DFT results

Compound  Symmetry  System  Method  Remark  Result  measured
CsRb₂KH₄  P4/mmm  -4.5% biaxial strain in (001), no Poisson relaxation  PET-OMat-S (machine-learned potential)  without LO-TO splitting  top zone-centre optical mode 723 1/cm  -
Cu₃Ni  Fm3̄m  -  EAM (force field)  -  average volume per atom 12 A^3/atom  -
Mg₂Zn₃CdS₂Se₄  P1  -  HSE06 hybrid DFT  -  lowest optical phonon frequency at Γ (imaginary shown as negative) 54.00 1/cm  -
WTiGe₂  P6̄m2  -  vdW-DF3-opt2  -  formation energy from the elements -0.1 eV atom⁻¹  -
BaAuIn3  I4mm  -1% biaxial strain in the (110) plane  MS2  -  D(E) averaged from about 0.2 eV below to about 0.2 eV above EF 0.399 states/eV per atom  -
CaRhGeSi₂  I4mm  constrained to the SrRhGeSi₂ lattice  r2SCAN meta-GGA  -  ρλ product along [001] 16.24 10⁻¹⁶ Ω m²  -
KOsF6  R-3  -  vdW-DF-cx  -  average volume per atom 15 A^3/atom  volume 15.14 Å³/atom (diffraction)
Zr₂Ir₃Cd₂  R3̄m  -  PET-OMat-S (machine-learned potential)  -  bulk modulus B 130 GPa  -
BeMn3S4  Cm  -  DFT (PBEsol)  -  bulk modulus B 60 GPa  -
InAl₂P₃  Imm2  constrained to the InAl₂As₃ lattice  PBE0  -  computed energy gap 2.9 eV  -
TiRhGa  P6₃/mmc  -  HSE06 hybrid DFT  -  computed energy gap 0.0 eV  -
Mg₃TaRh₄  R3̄m  -  r2SCAN meta-GGA  -  D(E) averaged from about 0.2 eV below to about 0.2 eV above EF 0.277 states/eV per atom  -
SrO3  Aea2  -  DFT-LDA  doubtful: it relaxed to a cell whose proportions differ from the given one's by over 8%  average volume per atom 13 A^3/atom  -
N2S3O2  C2/c  at 6 GPa  rVV10  -  computed energy gap 1.0 eV  -
Na2Al2Se3S  P1  -  PET-OMat-S (machine-learned potential)  -  formation energy from the elements -1.1 eV atom⁻¹  -
ZrWCoSi2  I-4m2  -3% biaxial strain in the (110) plane  DFT (PBEsol)  without LO-TO splitting  top zone-centre optical mode 556 1/cm  -
Ni2AuCu3  P4/mmm  -  DFT (PBEsol)  -  average volume per atom 12 A^3/atom  -
SnGe7C4  C2  -  HSE06 hybrid DFT  -  formation energy from the elements 0.6 eV atom⁻¹  -
CsNa₂As  R3m  -  r2SCAN meta-GGA  -  computed energy gap 0.3 eV  -
SnSi₇  P3m1  [11̄00] axis strained by -2.4%, remaining dimensions unchanged  WC  -  computed energy gap 0.0 eV  -
Sc₆NiPd₂Zn₃  Cmmm  -  HSE06 hybrid DFT  -  average volume per atom 18 A^3/atom  -
GdTaO₄  P2/c  -  PET-OMat-S (machine-learned potential)  -  lowest optical phonon frequency at Γ (imaginary shown as negative) 97.46 1/cm  -
Au₂CrO₂  P3̄m1  (0001) plane strained biaxially by -1%  r2SCAN meta-GGA  -  lattice parameter a 2.897 angstrom; length of lattice vector c 8.879 angstrom; ρ_calc 12.30 g cm⁻³; mean NN distance 2.080 angstrom; shortest bond length from O to its first coordination sphere 1.951 angstrom; maximum first-shell bond length around oxygen 1.951 angstrom  -
PbTe  P6₃/mmc  -0.8% axial strain in the [112̄0] direction  DFT (PBEsol)  doubtful: the smearing may have much effect on the result  lowest optical phonon frequency at Γ (imaginary shown as negative) 32.16 1/cm  -